Crystal  Symmetry  Case  Method  Remark  Result  measured
HfO(ClO<sub>2</sub>)<sub>2</sub>  C2  spin polarisation off  DFT (r2SCAN)  -  calculated smallest valence-to-conduction band separation at the same k-point 3.19 eV  -
BaI2  P-62m  -  hybrid DFT (HSE06)  -  calculated smallest valence-to-conduction band separation at the same k-point 3.88 eV  -
ZnAlSbTe  Pmn2<sub>1</sub>  -  hybrid DFT (HSE06)  -  calculated smallest valence-to-conduction band separation at the same k-point 2.22 eV  -
NaBeP  P6<sub>3</sub>/mmc  -  hybrid DFT (HSE06)  -  calculated smallest valence-to-conduction band separation at the same k-point 2.47 eV; crystal density 2.04 g cm⁻³; energy above the convex hull of competing phases -103 meV per atom  -
BiTiSbO<sub>6</sub>  P-31c  -  hybrid DFT (HSE06)  -  calculated smallest valence-to-conduction band separation at the same k-point 3.03 eV; crystal density 6.74 g cm⁻³  -
cadmium metasilicate  R-3  -  hybrid DFT (HSE06)  -  calculated smallest valence-to-conduction band separation at the same k-point 4.31 eV  CdSiO3 (P21/c): band gap = 5.1 eV (powder, 10 K, synchrotron UV-VUV luminescence excitation edge)
Pb<sub>2</sub>CdF<sub>6</sub>  P-3m1  -  hybrid DFT (HSE06)  -  calculated smallest valence-to-conduction band separation at the same k-point 5.56 eV  -
Cs<sub>4</sub>BaI<sub>6</sub>  Immm  -  hybrid DFT (HSE06)  -  calculated smallest valence-to-conduction band separation at the same k-point 4.58 eV  -
magnesium gallate  R-3m  -  hybrid DFT (HSE06)  -  calculated smallest valence-to-conduction band separation at the same k-point 2.97 eV; crystal density 4.71 g cm⁻³  MgGa2O4 (spinel, Fd-3m): density = 5.298 g/cm³ (X-ray density)
NaZnP  P4/nmm  -  hybrid DFT (HSE06)  -  calculated smallest valence-to-conduction band separation at the same k-point 1.81 eV  -
AuCN  P6mm  -  hybrid DFT (HSE06)  -  calculated smallest valence-to-conduction band separation at the same k-point 2.34 eV  -
manganese sulfide  P6<sub>3</sub>/mmc  -  hybrid DFT (HSE06)  -  calculated smallest valence-to-conduction band separation at the same k-point 2.98 eV  -
Na<sub>2</sub>TlBO<sub>3</sub>  Pmmn  -  hybrid DFT (HSE06)  -  calculated smallest valence-to-conduction band separation at the same k-point 3.71 eV  -
CaSc2O4  Fd-3m  -  hybrid DFT (HSE06)  -  calculated smallest valence-to-conduction band separation at the same k-point 5.80 eV  -
P2O3S2  Pnn2  -  hybrid DFT (HSE06)  -  calculated smallest valence-to-conduction band separation at the same k-point 5.72 eV  -
lead fluoroiodide  Pnma  -  hybrid DFT (HSE06)  -  calculated smallest valence-to-conduction band separation at the same k-point 3.79 eV  -
MgTaO<sub>2</sub>N  Cc  -  hybrid DFT (HSE06)  -  calculated smallest valence-to-conduction band separation at the same k-point 4.03 eV  -
K<sub>2</sub>SiAs<sub>2</sub>  Ibam  -  hybrid DFT (HSE06)  -  calculated smallest valence-to-conduction band separation at the same k-point 2.09 eV  -
silver tetrachloroaluminate  I-4  -  hybrid DFT (HSE06)  -  calculated smallest valence-to-conduction band separation at the same k-point 5.33 eV  -
potassium diiodoaurate  I4/mcm  -  hybrid DFT (HSE06)  -  calculated smallest valence-to-conduction band separation at the same k-point 3.94 eV; bandgap calculated with spin–orbit coupling (SOC) 3.55 eV  -
SrOs<sub>2</sub>O<sub>6</sub>  C2/m  -  DFT (r2SCAN)  -  calculated smallest valence-to-conduction band separation at the same k-point 1.04 eV  -
CoAlO<sub>3</sub>  R-3  -  hybrid DFT (HSE06)  -  calculated smallest valence-to-conduction band separation at the same k-point 4.50 eV  -
Ba<sub>2</sub>ZnTeO<sub>6</sub>  R-3m  -  hybrid DFT (HSE06)  -  calculated smallest valence-to-conduction band separation at the same k-point 3.89 eV; bandgap calculated with spin–orbit coupling (SOC) 3.85 eV  band gap = 3.52 eV (12-layer polytype, powder, UV-visible absorption)
NaSr4B3N6  Im-3m  -  hybrid DFT (HSE06)  -  calculated smallest valence-to-conduction band separation at the same k-point 4.00 eV  -
alpha-gallium fluoride  -  -  DFT (r2SCAN)  -  calculated smallest valence-to-conduction band separation at the same k-point 6.24 eV  band gap = 9.6 eV (rhombohedral)
mercury(I) monofluorophosphate  Cm  -  hybrid DFT (HSE06)  -  calculated smallest valence-to-conduction band separation at the same k-point 3.74 eV  -
(AsI<sub>3</sub>)(PI<sub>3</sub>)  R3  -  hybrid DFT (HSE06)  -  calculated smallest valence-to-conduction band separation at the same k-point 2.70 eV  -
strontium disulfide  I4/mcm  -  HSE06+D3  -  calculated smallest valence-to-conduction band separation at the same k-point 2.95 eV; crystal density 3.69 g cm⁻³; energy above the convex hull of competing phases -26 meV per atom  -
NaAg3Te4  Pnma  -  hybrid DFT (HSE06)  -  calculated smallest valence-to-conduction band separation at the same k-point 1.07 eV  -
silver thulium telluride (AgTmTe₂)  P-3m1  -  hybrid DFT (HSE06)  4f levels left out  calculated smallest valence-to-conduction band separation at the same k-point 1.87 eV  -
Cs<sub>2</sub>ZrO<sub>2</sub>F<sub>2</sub>  I4/mmm  -  hybrid DFT (HSE06)  -  calculated smallest valence-to-conduction band separation at the same k-point 5.15 eV  -
Sr<sub>2</sub>ZnWN<sub>4</sub>  I-4  -  hybrid DFT (HSE06)  -  calculated smallest valence-to-conduction band separation at the same k-point 3.77 eV  -